r2SCAN+D3(BJ)-ATM+SOC run on Bi1 La3 N1 P1 in #11 (remark: doubtful: it includes the strain energy of another functional's geometry) finished: formation energy = -1.5 eV/atom
DFT (PBEsol) run on Sr2Zn6In in P-3m1 finished: formation energy = -0.2 eV/atom
vdW-DF3-opt2 run on Cu6 Hf1 Zr1 in #148 (remark: doubtful: it includes the strain energy of another functional's geometry) finished: formation energy = -0.1 eV/atom
DFT (r2SCAN) run on In1 Ir1 O4 in #14 finished: formation energy = -1.2 eV/atom
WC run on Ti4MoNi in P4/mmm (remark: doubtful: it includes the strain energy of another functional's geometry) finished: formation energy = -0.2 eV/atom
PBEsol+D3(BJ) run on Al8 As12 Ga3 In1 in #8 (remark: doubtful: it includes the strain energy of another functional's geometry) finished: formation energy = -0.3 eV/atom
DFT (PBEsol) run on Ca2Mg3Zn in P63/mmc finished: formation energy = -0.1 eV/atom
MS-PBEl run on Pt1 S1 Se3 Zr1 in #8 (remark: doubtful: it includes the strain energy of another functional's geometry) finished: formation energy = -0.8 eV/atom
WC run on Fe6BSiGe in P-6 finished: formation energy = -0.3 eV/atom
DFT (r2SCAN) run on B31 NiSi finished: formation energy = -0.5 eV/atom; vs measured: formation enthalpy = -86.3 kJ/mol
hybrid DFT (HSE06) run on RuCo5Al6 in Cmmm (remark: doubtful: it includes the strain energy of another functional's geometry) finished: formation energy = -0.6 eV/atom
PET-OMat-S (machine-learned potential) run on Ge4 Hf1 Ti1 in #12 finished: formation energy = -0.3 eV/atom
SevenNet-l3i5 (machine-learned potential) run on Al4 O12 Ti3 in #148 finished: formation energy = -3.0 eV/atom
SCAN+rVV10 run on In4GaAs5 in I4/m (remark: doubtful: it includes the strain energy of another functional's geometry) finished: formation energy = -0.1 eV/atom
DFT (r2SCAN) run on Cd3 S2 Se4 Te2 Zn5 in #8 finished: formation energy = -0.7 eV/atom
DFT (r2SCAN) run on SrPt2Ge in P63/mmc finished: formation energy = -0.8 eV/atom